With PBE+D3(BJ), we obtain for Mg$_2$CaI$_6$ [C2/m] a B$_0$ of 16 GPa.

Calculations on In substituting for Cd in CdTe [I-4m2] (under +0.75% of biaxial strain in the (001) plane, 1 in 16) with MACE-MPA-0+D3(BJ) (machine-learned potential) (remark: doubtful) yield a ΔE$_{sub}$ of 0.6 eV.

With PBE, we obtain for Ti2NbVO8 [Immm] a heat of formation of -2.8 eV per atom.

Calculations on IrTiO$_4$ [Cmmm] with PBE yield a lattice parameter a of 6.465 angstrom, a unit-cell edge length b of 6.512 angstrom and a unit-cell edge length c of 3.082 angstrom.

With LDA, we obtain for LaGeSn (100) [I$\bar{4}$m2] (t$_{film}$ = 4.3 Å) (remark: doubtful: it includes the strain energy of another functional's geometry) a surface formation energy of 0.8 J/m².

With PBEsol, we obtain for rutile chromium dioxide (001) [P4$_2$/mnm] (t$_{film}$ = 7.2 Å) an average DOS within approximately ±0.2 eV of the Fermi level of 0.169 states/eV per atom and a largest local spin magnetic moment μ$_{spin}$ of 2.608 μ_B.

With PBE, we obtain for Cl substituting for O in ceria (CeO2) [Fm-3m] (1 in 16) a total spin magnetic moment of the cell of 1 μ_B and a largest local spin magnetic moment μ$_{spin}$ of 0.149 μ_B.

With HSE06, we obtain for zirconium disulfide (100) [Pca2$_1$] (t$_{film}$ = 6.4 Å) an ionization potential of 4.9 eV. In the lab, ZrS2 (P-3m1) shows an ionisation energy of 6.9 eV (single crystal, (001) face, photoemission threshold).

With r2SCAN, we obtain for tantalum replacing zirconium in Ti$_2$Zr$_2$HfN$_5$ [C2/m] (with 16.7% tantalum) an average DOS within approximately ±0.4 eV of the Fermi level of 0.371 states/eV per atom.

With HSE06, we obtain for orthorhombic indium monosulfide (010) (t$_{film}$ = 5.3 Å) a calculated band gap of 0.0 eV. As measured, bulk InS (Pnnm) has a band gap of 1.9 eV (single crystal, 300 K, optical measurements).

With PBE, we obtain for Sn substituting for As in LiMnAs [P4/nmm] (25% Sn) (remark: not the ground state) an average DOS within approximately ±0.4 eV of the Fermi level of 0.500 states/eV per atom, a spin polarization near the Fermi level of -9.90 %, a total spin magnetic moment of the cell of 9.086 μ_B and a largest local spin magnetic moment μ$_{spin}$ of 2.476 μ_B.

With PET-MAD-S 1.6 (machine-learned potential), we obtain for a 2D slab of MoWS$_3$Se [Cm] (number of layers: 1) (remark: doubtful: it includes the strain energy of another functional's geometry) a heat of formation of -0.9 eV per atom.

With PBE, we obtain for arsenic replacing nitrogen (site 3 of 4) in AlGa$_3$N$_4$ [P3m1] (1 out of 16) a lattice parameter a of 3.248 angstrom, a unit-cell edge length c of 10.57 angstrom, an average distance from the impurity site to the 4 nearest atoms of 2.253 angstrom and a volume change per atom of 5.170 %.

With r2SCAN, we obtain for CrTi$_2$N$_3$ [Immm] an average DOS within approximately ±0.4 eV of the Fermi level of 0.343 states/eV per atom, a spin polarization near the Fermi level of -14.75 % and a largest local spin magnetic moment μ$_{spin}$ of 2.139 μ_B.

With HSE06@PBE, we obtain for beta-germanium nitride (0001) [P6$_3$/m] (t$_{film}$ = 7.7 Å) an electron affinity χ of 4.7 eV.

With PBEsol, we obtain for a neutral missing lithium atom (site 2 of 2) in CdLi$_3$Na$_3$Br$_8$ [C2/m] (30-atom supercell, elemental reference states) an E$_{form}$ of 3.9 eV.

With PBEsol, we obtain for Al$_2$B$_4$P$_5$N [C222] (remark: doubtful: the gap is so narrow that the bands may be crossed or inverted) a calculated band gap of 0.1 eV.

Calculations on In$_2$GaScO$_6$ [R3] with HSE06 (remark: doubtful: it includes the strain energy of another functional's geometry) yield a ΔH$_{mix}$ relative to ScInO$_3$ (R3c) and GaInO$_3$ (R3c) of 4.469 meV/atom.

Calculations on the (010) surface of TiTaCoAl3 [Amm2] (7.5 Å film) with PBEsol yield a WF of 4.0 eV.

With PBEsol, we obtain for the (110) surface of PtCuAl4 [Cmme] (8.9 Å film) a WF of 4.5 eV.

With PBEsol, we obtain for NiCo$_2$FeB$_4$ [Amm2] an average DOS within approximately ±0.4 eV of the Fermi level of 0.471 states/eV per atom, a spin polarization near the Fermi level of -0.67 % and a largest local spin magnetic moment μ$_{spin}$ of 0.452 μ_B.

Calculations on B2 iron rhodium (110) (t$_{film}$ = 12.6 Å) with WC yield a total magnetic moment per atom of 2.1 μB/atom.

With MACE-MPA-0 (machine-learned potential), we obtain for Pb$_8$SeS$_3$Te$_4$ [R$\bar{3}$m] a B$_0$ of 42 GPa.

Calculations on GaAl$_2$NP$_2$ (11$\bar{2}$0) [P3m1] (t$_{film}$ = 7.3 Å) with HSE03 yield a calculated minimum direct energy gap of 2.091 eV.